Calculations on CdSn4Te5 (I4) with HSE06 yield a calculated VBM–CBM gap of 0.0 eV.
With MACE-MPA-0 (machine-learned potential), we obtain for AgCu2PS4 (I-42m) an atomic volume of 19 Å³ per atom.
Calculations on HfO10Ti2Zr2 (R3m) (at a pressure of 10 GPa) with r2SCAN yield a cell parameter a of 3.498 Å, a lattice parameter c of 41.97 Å, a theoretical density of 6.909 g/cm^3, a mean nearest-neighbour (NN) spacing of 2.076 Å, a minimum first-shell distance around Ti of 1.949 Å and a longest Ti bond length in the first coordination shell of 2.109 Å.
Calculations on SnWSe4 (P2/m) with r2SCAN+rVV10 yield a bulk modulus B of 38 GPa.
With LDA, we obtain for Co5Pb (Cmmm) an average DOS within approximately ±0.2 eV of the Fermi level of 1.193 states/eV per atom, a spin polarisation near the Fermi level of -47.05 % and a largest local spin magnetic moment μ_spin of 1.371 Bohr magnetons.
With PET-OMat-S (machine-learned potential), we obtain for C5MoSi3Ta (P3m1) a lowest ω_opt(Γ) (< 0 if imaginary) of 51.71 cm⁻¹.
Calculations on Ge3Se2Sn3Te4 (Cm) with rev-vdW-DF2 yield a calculated smallest direct gap of 0.376 eV.
Calculations on Al2BeP2 (P63/mmc) with MACE-MPA-0 (machine-learned potential) (remark: without LO-TO splitting) yield a highest Γ-point phonon frequency of 376 cm⁻¹.
With rev-vdW-DF2, we obtain for HgP2 (P63/mmc) (+1% biaxial strain in the (0001) plane) an atomic volume of 23 Å³ per atom.
With PBEsol, we obtain for rambergite (MnS) (at a pressure of 3 GPa) (remark: not the ground state) an average DOS within approximately ±0.2 eV of the Fermi level of 0.697 states/eV per atom, a mean Fermi speed of 2.253 10⁵ m/s, a spin polarisation near the Fermi level of -40.06 %, a largest local spin magnetic moment μ_spin of 4.110 Bohr magnetons, a magnetocrystalline anisotropy energy E_MCA (positive favors an easy axis) of -0.007 meV atom⁻¹ and a MAE per unit volume (positive for easy-axis anisotropy) of -0.056 MJ/m³. Experimentally, MnS (wurtzite, P63mc) at ambient pressure has an ordered moment of 5 μB (for Mn).
With mBEEF, we obtain for O3Y2Zr (P-3m1) a formation enthalpy of -2.8 eV atom⁻¹.
Calculations on Pb4SeSn4Te7 (R3m) with r2SCAN yield a calculated smallest direct gap of 0.536 eV.
With r2SCAN, we obtain for CuGaS2 (F-43m) an average DOS within approximately ±0.4 eV of the Fermi level of 0.224 states/eV per atom and an energy relative to the P-4m2 ordering of 101.3 meV atom⁻¹.
With WC, we obtain for BiN2U2 (I4/mmm) an average DOS within approximately ±0.2 eV of the Fermi level of 1.600 states/eV per atom, a spin polarisation near the Fermi level of 96.29 % and a largest local spin magnetic moment μ_spin of 1.364 Bohr magnetons.
With PBEsol, we obtain for HfO16Ti7 (P1) (uniaxial [001] strain of +1%) a reciprocal of the direction-averaged inverse hole effective mass of 1.518 mₑ, an energy relative to the unstrained structure of 0.497 meV atom⁻¹ and a σ_uniaxial (tensile > 0) of 1.667 GPa.
Calculations on AgCdCuSe2SiTe2 (Ama2) with r2SCAN yield a formation enthalpy of -0.3 eV atom⁻¹.
Calculations on AgK7O4 (Imm2) with DD-RSH-CAM yield a calculated VBM–CBM gap of 2.7 eV.
Calculations on CFN (Imm2) with r2SCAN+D3(BJ) yield an electron effective mass m* of 0.77 mₑ.
Calculations on PbS (Cmcm) (at 6 GPa) with LDA yield an atomic volume of 22 Å³ per atom. In the lab, PbS (Fm-3m) at ambient pressure shows a volume of 25.98 Å³/atom (200 K, diffraction).
With LDA, we obtain for BaIn2P2Sr (P-3m1) a bulk modulus B of 51 GPa.
With HSE06, we obtain for Al2GaZr (P4/mmm) a Debye temperature from elastic constants of 429.8 K.
Calculations on Mn2Pt10AsP (I4/mmm) (spins alternating (101) planes) with PBEsol yield an atomic volume of 15 Å³ per atom.
With MACE-MPA-0 (machine-learned potential), we obtain for Ga3Ni4Ti (I4/mmm) a bulk modulus B of 158 GPa.
Calculations on Al5Ni4Pt (P4/m) ((001) plane strained biaxially by -2%) with PBEsol+DMFT yield a calculated VBM–CBM gap of 0.0 eV.
With PET-OMAD-S (machine-learned potential), we obtain for BaPb2Rh3 (P6/mmm) an elastic stiffness c44 of 57.28 GPa, a Poisson's ratio from the Hill-averaged bulk and shear moduli of 0.285, a longitudinal wave speed c_L in a polycrystal of 3.923 km s⁻¹, an aggregate shear-wave velocity V_S of 2.151 km s⁻¹ and a Debye temperature from elastic constants of 255.7 K.
Calculations on wolframite-type O4ScTa (uniaxial [010] strain of +1.2%) with PET-MAD-S 1.6 (machine-learned potential) yield an atomic volume of 12 Å³ per atom.
With PBEsol, we obtain for Be4Se5TeZn2 (P3m1) ((0001) plane strained biaxially by +1%) a calculated smallest direct gap of 1.890 eV.
With M06-SX, we obtain for C5FeO5 (C2/c) (at a pressure of 6 GPa) a calculated smallest direct gap of 5.089 eV.
With PBEsol, we obtain for BCoNi (Aem2) an atomic volume of 8 Å³ per atom.
Calculations on NiAs-type IrSb with PET-MAD-S 1.6 (machine-learned potential) yield a formation enthalpy of -0.2 eV atom⁻¹.
With PET-MAD-S 1.6 (machine-learned potential), we obtain for Na2ZrF6 (P-31m) a lowest ω_opt(Γ) (< 0 if imaginary) of 71.38 cm⁻¹.
With HSE06, we obtain for CdHg4SSe3Te (C2221) ((010) plane strained biaxially by -2%) a calculated VBM–CBM gap of 0.0 eV.